{"compound": "C18H8N4O2", "space_group": "C2/m", "system": "at 6 GPa", "method": "MACE-MPA-0+D3(BJ) (machine-learned potential)", "mean atomic volume [Å³/atom]": 8.4, "expt.": "C18H8N4O2 (C2/m) at ambient pressure: volume = 10.04 Å³/atom (296 K, diffraction)"}
{"compound": "HfSi", "space_group": "Cmmm", "method": "PBEsol", "mean atomic volume [Å³/atom]": 17.1, "expt.": "HfSi (Pnma): volume = 16.97 Å³/atom (diffraction)"}
{"compound": "BaGa2Se4", "space_group": "Cccm", "system": "under biaxial strain of +2.25% in the (010) plane", "method": "PET-MAD-S 1.6 (machine-learned potential)", "mean atomic volume [Å³/atom]": 30.2}
{"compound": "Zn2GeO4", "space_group": "R-3", "system": "-2% uniaxial strain along [0001]", "method": "rigid-ion Morse (force field)", "mean atomic volume [Å³/atom]": 13.1, "expt.": "unstrained Zn2GeO4 (R-3): volume = 13.41 Å³/atom (diffraction)"}
{"compound": "HfTiMo2Si4", "space_group": "Pmm2", "system": "under 3 GPa", "method": "PET-OMat-S (machine-learned potential)", "mean atomic volume [Å³/atom]": 15.3}
{"compound": "SrPbCl6", "space_group": "R-3m", "method": "r2SCAN+D3(BJ)", "mean atomic volume [Å³/atom]": 34.2}
{"compound": "Nb2PtNiCu2Al2", "space_group": "P-4m2", "method": "vdW-DF", "mean atomic volume [Å³/atom]": 15.0}
{"compound": "RhAu3Cu4", "space_group": "I4/mmm", "method": "MACE-MPA-0 (machine-learned potential)", "mean atomic volume [Å³/atom]": 14.6}
{"compound": "Ni3InSnS2", "space_group": "R-3m", "method": "PET-MAD-S 1.6 (machine-learned potential)", "mean atomic volume [Å³/atom]": 16.1}
{"compound": "Hf5ZrZn2O2", "space_group": "Amm2", "system": "under 8 GPa", "method": "PET-OMAD-S (machine-learned potential)", "mean atomic volume [Å³/atom]": 15.1}
{"compound": "Sc5As4Se", "space_group": "I4/m", "method": "PET-OMAD-S (machine-learned potential)", "mean atomic volume [Å³/atom]": 19.8}
{"compound": "AsTe", "space_group": "Fm-3m", "system": "ε_[001] = -1%, uniaxial", "method": "r2SCAN", "mean atomic volume [Å³/atom]": 25.6}
{"compound": "CdLaCuAsP", "space_group": "Cm", "method": "r2SCAN", "mean atomic volume [Å³/atom]": 22.3}
{"compound": "Ti12Cu3Ni", "space_group": "I4/mmm", "system": "ε_[110] = +1%, uniaxial", "method": "r2SCAN", "mean atomic volume [Å³/atom]": 15.6}
{"compound": "Na2LiWO3Br3", "space_group": "R3", "method": "PET-OMAD-S (machine-learned potential)", "mean atomic volume [Å³/atom]": 19.1}
{"compound": "Nb", "space_group": "R-3m", "method": "r2SCAN-L", "mean atomic volume [Å³/atom]": 18.7, "expt.": "Nb (Im-3m): volume = 17.98 Å³/atom (diffraction)"}